Calculated properties

DFT (PBE) gives monoclinic Cu₇Al intermetallic in #10 a Fermi-level density of states of 0.323 states/eV per atom. DFT (PBE) predicts that trigonal Ti₄Al₂CN in #164 has a Fermi-level density of states of 0.501 states/eV per atom. DFT (PBE) predicts that monoclinic Cu₇Zn intermetallic in #10 has a Fermi-level density of states of 0.284 states/eV per atom. rVV10 gives trigonal Mn₂AsBr in #156 (at 1 GPa) a Fermi-level density of states of 0.464 states/eV per atom, a mean magnitude of the group velocity on the Fermi surface of 1.478 10⁵ m/s and a largest on-site spin moment of 3.424 μB. DFT (PBE) predicts that HfN in Fm-3m (on the lattice of TiN) has a Fermi-level density of states of 0.244 states/eV per atom and a mean magnitude of the group velocity on the Fermi surface of 13.04 10⁵ m/s. DFT (r2SCAN) predicts that TiTa in P3m1 has a Fermi-level density of states of 1.379 states/eV per atom. DFT-LDA gives Ti2Fe4SnC in P4/mmm a Fermi-level density of states of 0.226 states/eV per atom. DFT-LDA predicts that WCu in Cmme has a Fermi-level density of states of 0.536 states/eV per atom and a mean magnitude of the group velocity on the Fermi surface of 5.869 10⁵ m/s. TPSS gives orthorhombic BC₂O in #17 (in the unit cell of BC₂N) a Fermi-level density of states of 0.213 states/eV per atom. DFT-LDA predicts that monoclinic TiGeSe₄ in #10 has a Fermi-level density of states of 0.355 states/eV per atom. DFT (PBE) predicts that trigonal FeMoPBi in #156 (+2.25% shear deformation between [0001] and [11̄00]) has a Fermi-level density of states of 1.049 states/eV per atom, a mean magnitude of the group velocity on the Fermi surface of 2.189 10⁵ m/s, a spin polarization near EF of -46.03 % and a largest on-site spin moment of 1.207 μB. DFT (r2SCAN) gives C54 titanium disilicide (biaxial ε∥ = -2.4%, (010) plane) a Fermi-level density of states of 0.342 states/eV per atom. DFT (r2SCAN) predicts that TiMoSe2S2 in P-6m2 has a Fermi-level density of states of 0.088 states/eV per atom. DFT (PBE) predicts that cubic ordered Si₀.₅Ge₀.₅ in #225 has a Fermi-level density of states of 0.466 states/eV per atom and a mean magnitude of the group velocity on the Fermi surface of 13.82 10⁵ m/s. DFT-LDA gives 2H-silver nickelate in #194 a Fermi-level density of states of 0.748 states/eV per atom, a spin polarization near EF of 38.70 % and a largest on-site spin moment of 0.302 μB. Experimentally, AgNiO2 (2H hexagonal, charge-ordered sqrt3 x sqrt3 cell, P6322) has an ordered moment of 1.522 μB (for Ni, 4 K, neutron powder diffraction). DFT-LDA predicts that trigonal cadmium indium hafnium oxide CdIn₂HfO₄ in #164 (remark: doubtful) has a Fermi-level density of states of 0.207 states/eV per atom. DFT (PBEsol) gives rhombohedral Zn₅Ga₃ intermetallic in #166 (remark: doubtful) a Fermi-level density of states of 0.224 states/eV per atom. DFT (PBEsol) predicts that orthorhombic strontium zirconium silicide SrZrSi₂ in #38 ((001)-plane biaxial strain: +1%, cell clamped out of plane) has a Fermi-level density of states of 0.526 states/eV per atom, a mean magnitude of the group velocity on the Fermi surface of 3.912 10⁵ m/s, an E(ε) − E(0) of 2.958 meV/atom and a direction-averaged in-plane stress σip (positive for tension) of 2.088 GPa. DFT (PBEsol) gives osbornite (titanium nitride) (at 3 GPa) a Fermi-level density of states of 0.406 states/eV per atom and a mean magnitude of the group velocity on the Fermi surface of 7.375 10⁵ m/s. DFT (r2SCAN) predicts that orthorhombic VW intermetallic in #65 (biaxial ε∥ = +1%, (001) plane) has a Fermi-level density of states of 0.901 states/eV per atom and a mean magnitude of the group velocity on the Fermi surface of 4.938 10⁵ m/s. DFT (PBE) gives orthorhombic BaGe (barium monogermanide) in #63 (+2% uniaxial deformation along [001]) a Fermi-level density of states of 0.304 states/eV per atom and a longitudinal stress in uniaxial tension (+) or compression (−) of 1.006 GPa. DFT (PBE) gives orthorhombic Cu₅NiSn₂ intermetallic in #38 a Fermi-level density of states of 0.387 states/eV per atom. WC predicts that orthorhombic ordered Hf₀.₅Ti₀.₅N in #59 has a Fermi-level density of states of 0.301 states/eV per atom. DFT (r2SCAN) predicts that cubic Ta₂MoGa intermetallic in #225 has a Fermi-level density of states of 1.250 states/eV per atom and a mean magnitude of the group velocity on the Fermi surface of 2.893 10⁵ m/s. DFT (PBEsol) gives TiNbGeSi3 in C2 (+1% uniaxial strain along [100], other dimensions held) a Fermi-level density of states of 0.251 states/eV per atom, an E(ε) − E(0) of 1.538 meV/atom and a longitudinal stress in uniaxial tension (+) or compression (−) of 3.428 GPa. DFT (r2SCAN) predicts that tetragonal lead ruthenium tin oxide PbRu₂SnO₆ in #123 (remark: doubtful) has a Fermi-level density of states of 0.303 states/eV per atom and a largest on-site spin moment of 1.038 μB. DFT (r2SCAN) gives MgCoNi2C in P4/mmm a Fermi-level density of states of 0.615 states/eV per atom. DFT-LDA predicts that trigonal platinum zinc germanide PtZnGe₂ in #164 has a Fermi-level density of states of 0.419 states/eV per atom and a mean magnitude of the group velocity on the Fermi surface of 7.833 10⁵ m/s. DFT (PBE) gives orthorhombic copper zinc gallium antimonide CuZnGaSb₂ in #47 (remark: doubtful) a Fermi-level density of states of 0.450 states/eV per atom. DFT-LDA predicts that monoclinic lead silicide PbSi₂ in #12 has a Fermi-level density of states of 0.086 states/eV per atom. DFT (PBEsol) gives antiperovskite Fe₃NiN (remark: doubtful) a Fermi-level density of states of 0.978 states/eV per atom and a spin polarization near EF of -49.32 %. rev-vdW-DF2 predicts that hexagonal hafnium molybdenum selenide HfMoSe₄ in #187 (at 6 GPa) has a Fermi-level density of states of 0.243 states/eV per atom.